Task: estimate the GGA-PBE result for 2H-Si.
Answer: Hill shear modulus 61.13 GPa, polycrystalline Young's modulus (Hill) 149.1 GPa, E − E(diamond structure) 11.16 meV per atom, ν (Hill average) 0.220 and Vickers hardness predicted by an empirical model 9.230 GPa
In experiments on Si (Fd-3m), the shear modulus is 64.1 GPa. In experiments on Si (cubic, Fd-3m), the Poisson's ratio is 0.28. In experiments on Si (diamond, Fd-3m), the Knoop hardness is 1150 kgf/mm², or 11.28 GPa (300 K). In experiments on Si (phase not stated), the Young's modulus is 164 GPa (polycrystal, indentation modulus, as-grown fluidized-bed granules, nanoindentation).

Q: What does GGA-PBEsol give for AgScSe2 (space group #160) (lattice fixed to that of ScAgS2) (remark: doubtful: the gap is so narrow that the bands may be inverted)?
A: The harmonic mean of the directional hole effective masses is 0.262 mₑ.

Task: estimate the PBE+D3 result for Al3P2As (space group P3m1).
Answer: mean atomic volume 21.4 Å³/atom

Q: What does r²SCAN give for EuVO4 (space group I41/amd)?
A: The magnetic moment is 1.00 Bohr magnetons per atom.

Task: estimate the LDA result for Ir6HfBaSi4 (space group #191) (remark: doubtful: it includes the strain energy of another functional's geometry).
Answer: heat of formation -0.64 eV atom⁻¹

Q: What does rev-vdW-DF2 give for ordered MoSe0.5Te1.5 (space group #156) (under 2 GPa pressure)?
A: The ΔV/V is -4.239 %.

Q: What does MACE-MPA-0 (machine-learned potential) give for TaSi3C4 (space group P3m1)?
A: The Hill shear modulus is 92.37 GPa, the polycrystalline Young's modulus (Hill) is 239.1 GPa, the C11 is 346.1 GPa, the C12 is 114.9 GPa, the C13 is 116.5 GPa and the C33 is 353.6 GPa.

Q: What does EAM (force field) give for W2TaTi (space group #123)?
A: The Hill shear modulus is 100.8 GPa, the polycrystalline Young's modulus (Hill) is 262.1 GPa, the C11 is 366.4 GPa, the C12 is 119.6 GPa, the C13 is 168.1 GPa and the C33 is 322.7 GPa.

Task: estimate the GGA-PBEsol result for a 2D form of CuTe2I.
Answer: ionisation energy 5.13 eV

Task: estimate the GGA-PBEsol result for CuPt-ordered Ga2PAs (space group R3m) (-1% biaxial strain in the (0001) plane).
Answer: strain energy 2.613 meV per atom and average in-plane stress (σ_xx + σ_yy)/2 (tensile > 0) -1.849 GPa

Task: estimate the GGA-PBEsol result for NbZrSr2O6 (space group #123).
Answer: mass density 5.581 g/cc, average nearest-neighbour interatomic distance 2.193 Å, lattice parameter along the a axis 4.074 Å, unit cell dimension c 8.164 Å and average Nb-site bond length (6 nearest neighbors) 2.024 Å

Q: What does rVV10 give for CdPbPF (space group #129)?
A: The CBM effective mass is 0.25 mₑ.

Q: What does GGA-PBE give for pyrite-type RuS2 (space group #205)?
A: The compression modulus is 173 GPa.

Task: estimate the GGA-PBE result for MnFeCo6 (space group P4/mmm).
Answer: mean atomic volume 11.1 Å³/atom

Task: estimate the GGA-PBEsol result for ScBiO3 (space group #160) (under 5 GPa pressure) (remark: without LO-TO splitting).
Answer: ω_max(Γ) 644 cm-1

Task: estimate the GGA-PBEsol result for NbSnH4 (space group #166).
Answer: heat of formation 0.09 eV atom⁻¹

Task: estimate the GGA-PBE result for VGaC2 (space group #156) (-1% (0001) biaxial strain).
Answer: strain energy 2.522 meV per atom and average in-plane stress (σ_xx + σ_yy)/2 (tensile > 0) -2.763 GPa

Task: estimate the PBE0@PBE result for NbTaAlYO8 (space group #3) (uniaxial strain ∥ [010]: +1%).
Answer: calculated energy gap 6.00 eV

Task: estimate the GGA-PBE result for NbHf2TiO8 (space group #3) (uniaxial strain ∥ [010]: +1.5%).
Answer: highest spin magnetic moment among all atomic sites 0.353 μB

Task: estimate the r²SCAN result for PbIrTh (space group #189).
Answer: mean atomic volume 23.6 Å³/atom

Q: What does GGA-PBE give for AgMo (space group #129)?
A: The electronic density of states near the Fermi level (within about 0.2 eV) is 0.860 states/eV per atom, the avg. Fermi velocity v_F is 3.886 10⁵ m/s, the direction-averaged ω_p is 5.271 eV, the basal-plane Drude plasma energy ħω_p is 5.272 eV, the unscreened plasma frequency along c is 5.269 eV and the direction-averaged resistivity scaling figure of merit (ρ_0λ) is 9.403 10⁻¹⁶ Ω m².

Q: What does GGA-PBE give for ordered AlP0.5As0.5 (space group #160) (-2.4% (0001) biaxial strain)?
A: The lowest optical phonon frequency at Γ (imaginary shown as negative) is 87.24 cm-1 and the mean clamped-ion dielectric constant is 8.719.

Q: What does LDA give for chalcopyrite GaCuSe2 (space group #122)?
A: The calculated minimum direct band gap is 0.156 eV.
When GaCuSe2 (I-42d) is measured, the band gap is 1.7 eV (experimental value quoted from Samanta).

Q: What does GGA-PBE give for ordered FeSn0.5Si0.5 (space group #187)?
A: The electronic density of states near the Fermi level (within about 0.4 eV) is 0.741 states/eV per atom, the spin polarisation of the electronic states near the Fermi level is -50.15 % and the highest spin magnetic moment among all atomic sites is 1.495 μB.